Within r²SCAN, SnZr7O16 (P1, #1) is found to have a volume per atom of 12 Å³ per atom. V2TiC2 (R-3m, #166) was studied in LDA, where its volume per atom equals 10 Å³ per atom. Within r2SCAN+U, WAs2O7 (P-3, #147) is found to have a volume per atom of 15 Å³ per atom. Within r2SCAN+rVV10, SnS (R3, #146) is found to have a volume per atom of 26 Å³ per atom. In the lab, SnS (Pnma) shows a volume of 24.19 Å³/atom (diffraction). Ga3Pt4Fe (R3, #146) was studied in r²SCAN, where its volume per atom equals 15 Å³ per atom. MgCa3Ba4Na2B6N12 (C2/m, #12) was studied in r²SCAN, where its volume per atom equals 15 Å³ per atom. Ho2ScNi2 (R-3) was studied in r²SCAN, where its volume per atom equals 20 Å³ per atom. Fe3Te4 (I-42m) was studied in r²SCAN, where its volume per atom equals 30 Å³ per atom. Co18Ge17B (Imm2) was studied in r²SCAN, where its volume per atom equals 13 Å³ per atom. Within r²SCAN, CdGa35N36 (P3m1) is found to have a volume per atom of 11 Å³ per atom. Within r²SCAN, Yb3AsN (Pnma, #62) is found to have a volume per atom of 20 Å³ per atom. Within r²SCAN, InMgSc6 (Fm-3m, #225) is found to have a volume per atom of 24 Å³ per atom. Within r²SCAN, PtGe3O8 (C2/c, #15) is found to have a volume per atom of 10 Å³ per atom. Sc15BaTe16 (P-3m1, #164) was studied in r2SCAN+rVV10, where its volume per atom equals 26 Å³ per atom. CoW2 (P4_2/mnm, #136) was studied in r²SCAN, where its volume per atom equals 14 Å³ per atom. Within r2SCAN+rVV10, CdGeN2 (I-42d) is found to have a volume per atom of 13 Å³ per atom. Within r2SCAN+rVV10, Al2MgSiSb4 (I-4, #82) is found to have a volume per atom of 30 Å³ per atom. Within r²SCAN, V6Sc3C8 (R-3, #148) is found to have a volume per atom of 11 Å³ per atom. Ir2HoP2 (P-3m1, #164) was studied in r²SCAN, where its volume per atom equals 17 Å³ per atom. Zn2Au3Y (P-3m1, #164) was studied in GGA-PBEsol, where its volume per atom equals 18 Å³ per atom. Within HSE06, Ti8Ga7CuO28 (P1, #1) is found to have a volume per atom of 13 Å³ per atom. Ta2InSe4 (Pmm2, #25) was studied in r2SCAN+rVV10, where its volume per atom equals 24 Å³ per atom. Cs2LiTaS4 (C2) was studied in r²SCAN, where its volume per atom equals 33 Å³ per atom. ThAgAsO (P4/nmm) was studied in r2SCANh, where its volume per atom equals 18 Å³ per atom. PbS (P-6m2, #187) was studied in r²SCAN, where its volume per atom equals 27 Å³ per atom. Measurements on PbS (Fm-3m) find a volume of 25.86 Å³/atom (120 K, diffraction). tetragonal perovskite SnTiO3 was studied in r²SCAN, where its volume per atom equals 13 Å³ per atom. NaRbGe2O5 (P2_1/c, #14) was studied in HSE06, where its volume per atom equals 17 Å³ per atom. ZnRh2Te (Fm-3m, #225) was studied in r²SCAN, where its volume per atom equals 16 Å³ per atom. Ti7C6N (R-3, #148) was studied in r²SCAN, where its volume per atom equals 10 Å³ per atom. NiPrB (P4/nmm, #129) was studied in r²SCAN, where its volume per atom equals 18 Å³ per atom. Zr25O30SeS19 (I4, #79) was studied in HSE06, where its volume per atom equals 13 Å³ per atom. Within r²SCAN, Sn3Ni5Li (P3m1, #156) is found to have a volume per atom of 14 Å³ per atom.